Computed values

Task: estimate the DFT-PBEsol result for CoPtPd2 [I-4m2].
Answer: cell parameter a 3.804 Å, unit cell dimension c 7.637 Å, ρ$_{calc}$ 14.03 g cm⁻³, average nearest-neighbor distance 2.690 Å and shortest interatomic distance involving Pt 2.690 Å

Task: estimate the DFT-r2SCAN result for trigonal Ba$_3$Nb$_2$TiO$_9$ [P-3m1, no. 164].
Answer: bulk modulus 180 GPa

Task: estimate the AM05 result for tetragonal SRO327 ((001) in-plane biaxial strain of -2.4%).
Answer: net spin moment 0.00 Bohr magnetons per atom

Task: estimate the DFT-r2SCAN result for baddeleyite titanium(IV) oxide (uniaxially strained by +1% along [010]).
Answer: m$_h$* (harmonic average over directions) 1.290 m0, energy difference ΔE with respect to the unstrained lattice 0.849 meV per atom and uniaxial stress σ (positive in tension) 3.015 GPa
In experiments on unstrained TiO2 (anatase, I41/amd), the hole mass is 0.8 m_e.

Task: estimate the r2SCAN+rVV10 result for tetragonal CrCu$_3$ [I4/mmm, no. 139].
Answer: DOS within ~0.4 eV of E$_F$ 0.275 states/eV per atom and maximum local spin moment 3.453 μ_B

Q: What does DFT-PBEsol give for orthorhombic YAgAl [Imm2, no. 44]?
A: The bulk modulus is 84 GPa.

Q: What does DFT-PBEsol give for cubic PdAgZnAl [P-43m, no. 215]?
A: The bulk modulus is 138 GPa.

Task: estimate the rev-vdW-DF2 result for orthorhombic ZrTe$_5$ (zirconium pentatelluride) [Cmcm, no. 63] (+1.5% [001]/[010] shear strain).
Answer: energy difference ΔE with respect to the unstrained lattice 0.037 meV per atom and shearing stress (τ) 0.026 GPa

Q: What does DFT-r2SCAN give for hexagonal FeCo$_3$Ni$_3$ [P6$_3$/m, no. 176] ((0001) in-plane biaxial strain of -1.2%)?
A: The cell volume per atom is 10.5 Å^3/atom.

Task: estimate the DFT-PBEsol result for monoclinic NaNi$_2$In$_2$ [C2/m, no. 12].
Answer: ρ$_{calc}$ 6.305 g cm⁻³, average nearest-neighbor distance 2.556 Å, cell parameter a 10.58 Å, b 3.900 Å, unit cell dimension c 4.836 Å and conventional unit cell angle β 102.3 deg

Task: estimate the PBEsol+DMFT result for CsCr5Se8 [C2/m].
Answer: largest local d moment surviving at long times in the paramagnet 3.213 μ_B and instantaneous d-shell moment (maximum over sites) 3.422 μ_B

Q: What does HSE06+D3(BJ) give for C10H10Br2CdN6O2 [P-1] (on the lattice of C10H10Cl2CdN6O2) (remark: doubtful)?
A: The m$_h$* (harmonic average over directions) is 1.523 m0.

Task: estimate the DFT-HSE06 result for orthorhombic Hf$_3$TiN$_2$ [Amm2, no. 38] ((001) in-plane biaxial strain of +1%).
Answer: calculated band gap 0.00 eV

Task: estimate the DFT (LDA) result for orthorhombic Ca$_2$CoZn$_2$ [Immm, no. 71] (using the Ca$_2$PdZn$_2$ cell parameters).
Answer: net spin moment 0.00 Bohr magnetons per atom

Q: What does HSEsol give for NiWO4 [P2/c] (spins up-down-up-down)?
A: The calculated band gap is 3.73 eV.
In the lab, NiWO4 (P2/c) shows an optical gap of 3.0 eV (from a Tauc plot that assumes an indirect gap, at room temperature, by optical absorption, on a platelet of compacted powder).

Q: What does LAK give for monoclinic Ru$_3$Cu$_2$Al$_5$ [P2/m, no. 10]?
A: The DOS within ~0.2 eV of E$_F$ is 0.225 states/eV per atom.